First-principles data

rigid-ion Morse (force field) predicts that SrZrO3 in Pnma has a volume per atom of 14.0 Å3/atom. As measured, it has a volume of 13.79 Å³/atom (diffraction).
r2SCAN meta-GGA gives lithium indium disulfide (LiInS$_{2}$) in R3m, #160 a volume per atom of 22.9 Å3/atom. Experimentally, LiInS2 (Pna21) has a volume of 22.43 Å³/atom (diffraction).
PET-MAD-S 1.6 (machine-learned potential) predicts that intermetallic Ti$_{2}$Ir$_{2}$RhPt$_{3}$ in Fmmm, #69 has a volume per atom of 14.5 Å3/atom.
DFT-LDA predicts that B4 In1 N1 Sb4 in R3m, #160 has a volume per atom of 17.2 Å3/atom.
HISS gives intermetallic TaIrRuAl in R3m, #160 a volume per atom of 14.5 Å3/atom.
PBEsol+D3(BJ) gives Ga3AlPAs3 in Amm2 a volume per atom of 21.8 Å3/atom.
PET-OMat-S (machine-learned potential) predicts that ordered Mg$_{0.25}$Zn$_{0.75}$O in P$\bar{4}$m2, #115 (+3% isotropic strain within the (001) plane) has a volume per atom of 12.5 Å3/atom.
LAK gives half-Heusler HfIrSb in F$\bar{4}$3m, #216 a volume per atom of 21.3 Å3/atom.
MACE-MPA-0 (machine-learned potential) gives Ba2YAuO6 in Fm-3m a volume per atom of 15.2 Å3/atom.
DFT (PBEsol) predicts that zirconium molybdenum nitride (ZrMoN) in P4/nmm, #129 (at p = 16 GPa) has a volume per atom of 12.5 Å3/atom.
r2SCAN+D3(BJ)-ATM predicts that ordered InP$_{0.4}$As$_{0.6}$ in Cm, #8 (at p = 3 GPa) has a volume per atom of 25.9 Å3/atom.
DFT (PBEsol) gives K2BaSrI6 in R3 a volume per atom of 48.5 Å3/atom.
r2SCAN+rVV10 gives orthorhombic Ti$_{3}$Sn a volume per atom of 17.7 Å3/atom.
r2SCAN meta-GGA gives C1 Ge1 Si1 Sn1 in P3m1, #156 (at p = 5 GPa) a volume per atom of 17.7 Å3/atom.
HSE06 hybrid DFT predicts that C2 N1 Zr3 in P$\bar{3}$m1, #164 has a volume per atom of 12.6 Å3/atom.
MACE-MPA-0+D3(BJ) (machine-learned potential) predicts that O6 S1 Sr1 Te1 in R3, #146 has a volume per atom of 20.8 Å3/atom.